DFT results

## 2H-tungsten diselenide, under biaxial strain of +4.5% in the (0001) plane
PBE+D3(BJ) results
average volume per atom: 21 Å3/atom
experiment: unstrained WSe2 (P63/mmc): volume 20.15 Å³/atom (diffraction)

## Sc₄PO₄Cl in #12
SevenNet-l3i5 (machine-learned potential) results
average volume per atom: 17 Å3/atom

## ordered Sn₀.₅Ge₀.₅ in #186, at 1.5 gigapascals
GFN1-xTB (tight binding) results
average volume per atom: 28 Å3/atom

## CuF₂ (copper(II) fluoride) in #136, under biaxial strain of -1.2% in the (001) plane
DFT (PBEsol) results
average volume per atom: 11 Å3/atom
experiment: unstrained CuF2 (P21/c): volume 11.57 Å³/atom (diffraction)